Compound  Symmetry  Case  Method  Remark  Result  measured
NbTaN2  No. 174  C replacing N, substitution level 1/18  r2SCAN  -  energy of substitution 1.52 eV  -
Si2CGe  Pmn21  (110) surface, 12.7 Å film  PBE  -  CBM depth below vacuum 4.41 eV  -
In5GaSe4S2  Cm  sheet, 1 layer  r2SCAN+D3(BJ)  -  average nearest-neighbor distance ⟨dNN⟩ 2.551 angstrom; geometric thickness (center to center of the outermost atoms) 5.396 angstrom; lattice parameter along the a axis 3.912 angstrom; length of lattice vector b 20.36 angstrom  -
Al2SrSi2  No. 164  neutral Si antisite on the Al site, relative to the pure elements, supercell of 30 atoms  r2SCAN  -  energy of formation 0.86 eV  -
L12 AuAg3  -  neutral vacant Ag site, 32-atom host supercell, Au-rich regime  PBE  doubtful  energy of formation 0.68 eV  -
MnHfGe(10-10) surface  No. 189  5.7 Å slab  r2SCAN  -  electronic DOS in a window of about ±0.2 eV centered on the Fermi energy 0.713 states/eV per atom; spin polarization near EF 18.76 %; maximum local spin moment 3.404 μ_B  -
A-type Lu2O3  P-3m1  (0001) surface, 11.5 Å film  PBE  -  CBM depth below vacuum 2.75 eV  Lu2O3 (Ia-3): electron affinity = 2 eV
B1 silver monochloride(001) surface  -  8.2 Å slab  PBE  -  E_vac − E_VBM 5.50 eV  AgCl (Fm-3m): ionisation energy = 6 eV (photoemission threshold)
Ru2Pt2NiAl5  P4mm  -  r2SCAN  doubtful: it includes the strain energy of another functional's geometry  formation energy -0.85 eV/atom  -
K4I3Cl  Im-3m  -  PET-OMat-S (machine-learned potential)  -  shear modulus (VRH average) 5.63 GPa; Hill Young's modulus EH 14.79 GPa; elastic constant C11 33.02 GPa; elastic constant C12 3.31 GPa; elastic constant C44 2.54 GPa; highest zone-center phonon frequency of the computed cell 103.8 cm⁻¹  -
Pd7Li  No. 225  Cu replacing Li, substitution level 1/4  r2SCAN  doubtful  energy of substitution 1.19 eV  -
MgSr2B2O6(100) surface  No. 12  8.0 Å slab  r2SCAN+rVV10  -  CBM depth below vacuum 0.81 eV  -
eta-Sn4Au  No. 68  -  PBE  -  average volume per atom 26.1 Å3/atom  Sn4Au (Aea2): volume = 24.84 Å³/atom (diffraction)
niobium(IV) sulfide  -  neutral vacant S site in a sheet, 36-atom host supercell, S-rich regime  LDA  doubtful: it includes the strain energy of another functional's geometry  energy of formation 1.86 eV  -
NbTaLi2O6  No. 146  -  MACE-MPA-0 (machine-learned potential)  -  highest zone-center phonon frequency of the computed cell 877.1 cm⁻¹; E_mix (ref. LiNbO3 and LiTaO3, both R3c) -5.428 meV/atom  -
metallic silver  -  -  revPBE+D3(BJ)  doubtful  electronic DOS in a window of about ±0.2 eV centered on the Fermi energy 0.256 states/eV per atom  -
Ga3InSbP3  No. 160  -  PBEsol+D3(BJ)-ATM  -  average volume per atom 22.7 Å3/atom  -
TiZrSe4  No. 10  sheet, 3 ML  vdW-DF-C09  doubtful  vacuum work function 5.46 eV  -
CdMgO2  No. 123  -  MACE-MPA-0 (machine-learned potential)  -  shear modulus (VRH average) 63.55 GPa; Hill Young's modulus EH 165.2 GPa; E_mix (ref. MgO and CdO, both Fm-3m) 135.3 meV/atom; VRH Poisson's ratio 0.300; polycrystalline longitudinal sound velocity 6.169 km/s; shear sound speed (polycrystalline) 3.299 km/s  -
Al2BAs3  No. 156  neutral vacant Al site (site 2 of 2), calculated in a cell of 24 atoms  PBE  doubtful: the moment doesn't fit the electron count, so bands are partly filled on this k-mesh  net magnetic moment of the simulation cell (spin only) 0.833 μ_B; maximum local spin moment 0.197 μ_B  -
NiPtFe2  No. 65  neutral vacant Fe site, calculated in a cell of 32 atoms  r2SCAN  -  average outward relaxation of the first-neighbor shell around the defect -0.027 angstrom; maximum displacement of a host atom from its unrelaxed position 0.054 angstrom  -
AlAgLi2(110) surface  No. 216  6.6 Å slab  PBE+D4  doubtful: it includes the strain energy of another functional's geometry  specific surface energy 1.07 J/m^2  -
ZnCdSe2(11-20) surface  No. 156  4.1 Å slab  LDA  -  specific surface energy 0.36 J/m^2  -
Sc9AlIn2N12  C2/m  -  PBEsol  -  average distance from In to its 6 nearest neighbors 2.283 angstrom; average distance from Al to its 6 nearest neighbors 2.143 angstrom  -